Calculations on BaLu2Te4 (Pnma) with r2SCAN+rVV10 yield a shear modulus of 26 GPa and a Young's modulus (Y) of 65 GPa.

With r2SCAN, we obtain for a (100)-oriented tetragonal Al5Co surface (#140) (NSP calculation) a specific surface energy of 1.44 J/m^2.

With r2SCAN+rVV10, we obtain for monoclinic Sr2ZnWO6 (strontium zinc tungstate) (#14) an average volume per atom of 12.4 Å³/atom. Experiment gives Sr2ZnWO6 (P21/c) a volume of 12.52 Å³/atom (diffraction).

Calculations on tetragonal Gd2Mo2O7 (#88) with r2SCAN+U yield an E_f of -2.91 eV atom⁻¹.

Calculations on Magnéli phase O11V6 with r2SCAN+U yield an energy to create one oxygen vacancy on a crystal facet of 2.84 eV.

With r2SCAN, we obtain for the (101) surface of Dy2Ni3Si5 (Ibam) a r2SCAN-calculated energy of nondissociative adsorption of CH4 of -0.24 eV.

Calculations on tetragonal Cu3PSe4 (copper selenophosphate) (#121) with r2SCAN+rVV10 yield a net magnetic moment μ of 0.00 μ_B/atom.

Calculations on orthorhombic CaInPt (#62) with r2SCAN+rVV10 yield an elongation ratio of the Wulff shape of 1.05, a Wulff shape flatness of 1.08, a proportion of the equilibrium particle surface occupied by the dominant facet type of 21 %, a Wulff-shape surface energy Σγ_hkl A_hkl/ΣA_hkl of 1.11 J/m^2, a formation energy of a 5 nm nanoparticle of -0.731 eV atom⁻¹ and a sphericity (Wulff construction) of 0.96.

Calculations on a (10-14)-oriented rhombohedral N2ScZr surface (#166) (sites: 2) with RPA, on RPBE's structures yield a CO adsorption energy (RPA) of -0.33 eV.

With PBEsol, we obtain for monoclinic N3Zr4 (#12) a bulk modulus B0 of 213 GPa.

Calculations on monoclinic C2Tb2Te (#15) with r2SCAN (remark: 4f moments left out) yield a net magnetic moment μ of 0.00 μ_B/atom.

Calculations on pyroxene CaGe2NiO6 with r2SCAN+U yield a maximum local magnetic moment of 1.72 μ_B, a volume magnetization μ0M of 0.00 T and an energy of the lowest non-ferromagnetic order relative to the ferromagnetic state of -3 meV per magnetic atom. In experiments on it, the ordered moment is 2.09 μB (for Ni, 1.4 K, neutron powder diffraction).

With r2SCAN+rVV10, we obtain for tetragonal Bi3O2S3 (#139) a self-trapped hole level depth of 0.25 eV and an EST (hole) of 0.021 eV.

With HSE06+TS (on r2SCAN+rVV10's structures), we obtain for PbCN2 (Pnma) (scheme: MBD-FI, parts: layers) an E_exf (HSE06+TS) of 22.2 meV Å⁻².

With r2SCAN, we obtain for tetragonal Cu6LaSi2 (#123) a bulk modulus B0 of 124 GPa.

Calculations on a (10-11)-oriented surface of epsilon carbide (Fe3C) with RPBE yield a RPBE adsorption energy of O of -0.20 eV, a RPBE adsorption energy of C of 1.73 eV and a RPBE adsorption energy difference E_ads(C) − E_ads(O) of 1.932 eV.

Calculations on monoclinic AsNb2Ni (#11) with r2SCAN yield a mass density of 8.63 g/cm^3, a decomposition energy ΔEd (compound minus competing phases) of 5 meV atom⁻¹, an E_coh of 5.64 eV atom⁻¹ and a Fermi-level density of states of 0.58 per eV per atom.

With r2SCAN, we obtain for a (111)-oriented surface of cubic La2Sn2O7 (lanthanum stannate) (#227) (remark: may be polar) a specific surface energy of 1.50 J/m^2.

With r2SCAN, we obtain for Li2NiSiO4 (Pmn21) a net magnetic moment μ of 0.00 μ_B/atom.

Calculations on triclinic K16Na16O47SeTe16 (#1) with r2SCAN yield a mass density of 3.49 g/cm^3, a decomposition energy ΔEd (compound minus competing phases) of 43 meV atom⁻¹ and an E_coh of 3.69 eV atom⁻¹.

With r2SCAN, we obtain for rhombohedral barium bismuthate a mass density of 7.89 g/cm^3 and an E_coh of 4.54 eV atom⁻¹. Experiment gives BaBiO3 (orthorhombic) a density of 7.88 g/cm³.

With PBEsol, we obtain for orthorhombic ordered TiGe1.5Si0.5 (#20) an average volume per atom of 15.1 Å³/atom.

Calculations on Rb3NbTe2Se2 (Fmm2) with r2SCAN+rVV10 yield an E_f of -1.14 eV atom⁻¹.

With r2SCAN, we obtain for a neutral O monovacancy in monoclinic Co3In2O8 (#12) (O-rich chemical potentials) an E_form of 3.00 eV.

Calculations on tetragonal FeZn3Zr4 (#123) with r2SCAN yield an E_f of -0.25 eV atom⁻¹.

With r2SCAN, we obtain for a (100)-oriented orthorhombic GaHo6Ni2 surface (#71) (NSP calculation) a work function Φ of 2.90 eV.

With r2SCAN+rVV10, we obtain for monoclinic GaInO3 (#12) a mass density of 6.32 g/cm^3, a decomposition energy ΔEd (compound minus competing phases) of 10 meV atom⁻¹ and an E_coh of 4.87 eV atom⁻¹.

Calculations on orthorhombic AgRb2Se4V (#70) with a fit to the RPA's screening (on r2SCAN's bands) yield an inverse screening length of 1.18 Å⁻¹.

With optB86b-vdW, we obtain for rhombohedral AlPdSr2 (#160) a mass density of 3.85 g/cm^3, a decomposition energy ΔEd (compound minus competing phases) of 36 meV atom⁻¹ and a Fermi-level density of states of 0.84 per eV per atom.

Calculations on a (112)-oriented kesterite CZTSe surface (#82) with r2SCAN yield a specific surface energy of 0.45 J/m^2.

Calculations on monoclinic NO6Ta3 (#8) with r2SCAN+rVV10 yield a conduction-band density of states effective mass of 1.12 mₑ, a DOS effective mass md* for holes of 4.82 mₑ, a minimum energy separation to the next conduction band for states near the CBM of 0.31 eV, a minimum directional electron effective mass of 0.47 mₑ, a heaviest principal electron mass of 3.22 mₑ and an abs(Ec↑ − Ec↓) of 0.00 eV.

Calculations on Ca2LaTaO6 (Pc) with the study of doping limits (r2SCAN, against HSE06's band edges) yield an n-type doping limit (E_CBM − EF) of 1.37 eV, an EF − EV at the p-type doping limit of 2.20 eV and a doping limit (lesser of n-type and p-type) of 1.37 eV.